Calculated properties

At the rev-vdW-DF2 level, a sheet of GeSb2Se4 (remark: doubtful) shows an electron affinity of 5.0 eV.
At the PW91 level, Co2Cu (space group P-3m1) shows a net moment of 1.0 μB/atom.
According to DFT-LDA, InGaTe2 (space group P-6m2) (remark: doubtful: the gap is so narrow that the bands may be crossed or inverted) has a computed band gap of 0.1 eV.
According to PBE+D3(BJ), SnHfS2Se2 (space group P2/m) has an energy of formation of -0.9 eV/atom.
At the GGA-PBEsol level, SnGeS2 (space group R-3m) shows a lattice constant a of 3.909 Å, a lattice constant c of 19.31 Å, a density of 4.981 g/cm³ and a mean distance to the nearest neighbour of 2.738 Å.
According to PBE+U, CuInF4 (space group Cmmm) (remark: doubtful) has a density of states within about 0.2 eV of the Fermi level of 0.203 states/eV per atom and a spin polarisation near the Fermi level of -76.63 %.
According to MACE-MPA-0 (machine-learned potential), YAl3O6 (space group R3) has an elastic constant C44 of 88.62 GPa, a Poisson's ratio (Hill average) of 0.276, a longitudinal speed of sound in a polycrystal of 8.384 km/s, a transverse speed of sound in a polycrystal of 4.663 km/s and an elastic Debye temperature of 720.2 K.
According to SevenNet-l3i5 (machine-learned potential), Ba2TiSnO6 (space group Fm-3m) has a lowest optical phonon at the zone centre (negative if imaginary) of 116.4 cm⁻¹.
At the PBE+U level, TlV3O8 (space group P21/m) shows a volume of 15 Å³/atom. In experiments on it, the volume is 13.55 Å³/atom (diffraction).
According to GGA-PBE, GaAlO3 (space group R32) (+3.6% [0001] uniaxial strain) has a lattice constant a of 4.908 Å, a lattice constant c of 13.85 Å, a density of 4.991 g/cm³, a mean distance to the nearest neighbour of 1.923 Å, a shortest distance from Al to its first shell of neighbours of 1.897 Å and a longest distance from Al to its first shell of neighbours of 2.021 Å.
At the PET-OMat-S (machine-learned potential) level, TlAl2CAs (space group P4mm) shows a volume of 21 Å³/atom.
According to r²SCAN+rVV10, Sc3YB2N6 (space group Cm) (under biaxial strain of -2% in the (100) plane) has a mean electron mass of 1.12 m_e.